GGA-PBEsol run on Y₃Au₇Ga₄ (P1̄, #2), Hg substituting for Ga (5-fold site), site fraction 1/8 finished: energy of substitution = 0.87 eV
r²SCAN run on chalcopyrite AgAlS₂ finished: unit-cell edge length a = 5.731 angstrom, c lattice constant = 10.34 angstrom; vs experiment: a = 5.707, c = 10.28 Å (chalcopyrite, 298 K)
GGA-PBEsol run on (110)-oriented NbAs₂ surface (C2/m, #12), d_slab = 9.3 Å finished: calculated VBM–CBM gap = 0.00 eV; vs experiment: bulk NbAs2 (C2/m): band gap 0 eV (a metal, no gap)
GGA-PBEsol run on Fe₄Pd₄Ni₅ (I4/m, #87) finished: net magnetization = 1.24 μB per atom
HSE run on K2H2VOF5 (C2/c), neutral V vacancy, 44-atom cell, from the pure elements (remark: doubtful: two programs disagree under PBEsol) finished: defect formation enthalpy ΔHf = 8.32 eV
HSE run on bridgmanite (MgSiO3) (Pnma), Ge substituting for Mg, 1 in 8 finished: energy of substitution = 6.03 eV
HSE run on Cd3ZnS4 (Cc), neutral Zn vacancy, 32-atom cell finished: calculated largest Eg near the Fermi energy = 1.732 eV, calculated energy of the lowest unoccupied state relative to the highest occupied state = 0.000 eV, net μ_spin per cell = 2 Bohr magnetons, max. atomic spin moment ms = 0.346 Bohr magnetons
LDA run on WTiC2 (P31m), Mn substituting for Ti (3-fold site), 1 in 9 finished: electronic DOS in a window of about ±0.4 eV centered on the Fermi energy = 0.468 states/eV per atom
HSE06+D3 run on HfZrTiS6 (Cm), sheet, 2 layers finished: mean nearest-neighbor separation = 2.472 angstrom, height difference Δz between the highest and lowest atoms = 8.973 angstrom, average layer-to-layer distance = 6.029 angstrom
GGA-PBEsol run on (112̄0)-oriented KCd₂Zn₂As₃ surface (R3̄m, #166), d_slab = 6.3 Å finished: conduction band minimum below the vacuum level = 3.88 eV
PET-OMat-S (machine-learned potential) run on ScTiPd₆ (P4/mmm, #123), neutral Pd antisite on the Ti site, 32-atom supercell, referenced to the pure elements finished: defect formation enthalpy ΔHf = 2.69 eV
HSE run on Cu2Sb2Se5, neutral Se vacancy (next to 2 Cu) in a sheet, 36-atom cell, from the pure elements (remark: doubtful: it includes the strain energy of another functional's geometry) finished: defect formation enthalpy ΔHf = -0.32 eV
r²SCAN run on VCoSi (R3̄m, #166), neutral vanadium interstitial, 24-atom supercell, referenced to the pure elements finished: defect formation enthalpy ΔHf = -0.65 eV
r²SCAN+rVV10 run on RhNiAuIn (F4̄3m, #216) finished: electronic DOS in a window of about ±0.4 eV centered on the Fermi energy = 0.589 states/eV per atom
HSE run on (101)-oriented YCu₄Al₂ surface (I4/mmm, #139), d_slab = 11.9 Å finished: calculated VBM–CBM gap = 0.00 eV
optB88-vdW run on YNiZn₁₁ (P1̄, #2), neutral Ni antisite on the Zn site (next to 10 Zn), 26-atom supercell, referenced to the pure elements (remark: doubtful: it includes the strain energy of another functional's geometry) finished: defect formation enthalpy ΔHf = -0.63 eV
HISS run on Sc₂Mn₂CSi₂ (I4/mmm, #139), neutral C antisite on the Si site, 35 atoms/cell finished: electronic DOS in a window of about ±0.4 eV centered on the Fermi energy = 0.227 states/eV per atom, spin polarization around the Fermi energy = 53.06 %, net μ_spin per cell = 40.03 Bohr magnetons, max. atomic spin moment ms = 3.378 Bohr magnetons
MACE-MPA-0 (machine-learned potential) run on Sr8BiSb3O2 (Amm2) finished: shear modulus (VRH average) = 25.95 GPa, VRH Young's modulus = 64.17 GPa, ω_max(Γ) of the simulation cell = 349.2 1/cm, ΔE_mix vs. I4/mmm Sr₄Bi₂O and I4/mmm Sr₄Sb₂O = 2.717 meV/atom, νH = 0.236, longitudinal wave velocity of the polycrystalline aggregate = 3.892 km/s
HSE run on Ca₂AsH (Cmcm, #63), neutral H vacancy, 32-atom supercell, referenced to the pure elements (remark: doubtful: it includes the strain energy of another functional's geometry) finished: defect formation enthalpy ΔHf = 1.29 eV
r²SCAN run on Mo3GeSi5 (Imm2), (010) surface, 9.6 Å film finished: workfunction = 4.73 eV
MACE-MPA-0 (machine-learned potential) run on GeSi₁₁ (Fmm2, #42), neutral Si vacancy (site 7 of 8), 36-atom host supercell, Ge-rich regime (remark: doubtful) finished: defect formation enthalpy ΔHf = 2.48 eV
r²SCANh run on wolframite-type GaTaO₄ (P2/c, #13) finished: calculated largest Eg near the Fermi energy = 5.009 eV, calculated energy of the lowest unoccupied state relative to the highest occupied state = 5.009 eV; vs experiment: band gap 4.61 eV (powder, diffuse reflectance)
HSE12s run on (100)-oriented KGdTe₄ surface (P4/nbm, #125), d_slab = 6.7 Å finished: net magnetization = 1.17 μB per atom
PBEsol+SOC run on EuCd2Sb2 (P-3m1), (10-11) surface, 10.7 Å film finished: workfunction = 3.49 eV